Calculated properties

LDA predicts that the V_S[0] defect (site 1 of 2) in Sn₄S₄SeTe₃ [No. 160] (calculated in a cell of 24 atoms) has a density of states within about 0.4 eV of the Fermi energy of 0.331 states/eV per atom. r²SCAN gives a (11-20)-oriented surface of Si₂GeSn [No. 156] (6.2 Å film with H-terminated surfaces) an E_vac − E_CBM of 2.94 eV. GGA-PBEsol predicts that a (0 1 0)-oriented surface of hafnium digermanide [No. 63] (film 14.7 angstroms in thickness) has a mean nearest-neighbor separation of 2.693 angstrom, a film thickness (nucleus to nucleus) of 12.84 angstrom and a shortest interatomic distance of 2.624 angstrom. GGA-PBEsol gives the Cd_Ga defect in Ag₂GaAlS₄ [No. 82] (substitution level 1/5) a lattice constant a of 5.646 angstrom, a c of 10.56 angstrom, a doped-site bond distance d_avg, averaged over the 4 nearest neighbours of 2.488 angstrom and a relative change in mean atomic volume of 1.090 %. r²SCAN gives the Nb_Zr defect in ZrMo₂ [No. 141] (1-in-8 doping, with -0.8% equibiaxial strain parallel to (001)) a density of states within about 0.4 eV of the Fermi energy of 0.564 states/eV per atom. GGA-PBE predicts that TiCoSi [Pnma] has a lattice constant a of 6.120 angstrom, a length of lattice vector b of 3.712 angstrom, a c of 6.903 angstrom, a crystal density of 5.713 g/cc, a mean nearest-neighbor separation of 2.397 angstrom and a shortest interatomic distance of 2.287 angstrom. In the lab, it shows a = 6.1 Å (powder, Guinier X-ray diffraction, on the paper's own axes). PBE0@PBE predicts that the (11-20) surface of CdZnTe2 [P3m1] (6.6 Å film) has an E_vac − E_CBM of 2.95 eV. GGA-PBEsol gives a (1 1 1)-oriented surface of W₃Ag [No. 221] (film 4.6 angstroms in thickness) a density of states within about 0.2 eV of the Fermi energy of 1.376 states/eV per atom. TASK gives aluminum orthotantalate [No. 109] a calculated max. energy gap near E_F of 3.914 eV and a calculated E_gap (HOMO-LUMO) of 3.914 eV. r²SCAN gives the P_Te defect (site 4 of 8) in VMo₃Te₈ [No. 6] (substitution level 1/16) (remark: doubtful: it includes the strain energy of another functional's geometry) an energy of substitution of 0.43 eV. GGA-PBE gives ScBN₂ [No. 12] a lattice constant a of 11.21 angstrom, a length of lattice vector b of 2.702 angstrom, a c of 5.508 angstrom, a crystal density of 3.701 g/cc, a mean nearest-neighbor separation of 1.654 angstrom and a lattice angle β of the conventional cell of 115.7 deg. GGA-PBE gives the Sn_In defect (site 1 of 3) in ScIn₃O₆ [No. 146] (substitution level 1/9) a lattice constant a of 5.542 angstrom, a c of 14.73 angstrom, a doped-site bond distance d_avg, averaged over the 6 nearest neighbours of 2.145 angstrom and a relative change in mean atomic volume of 0.792 %.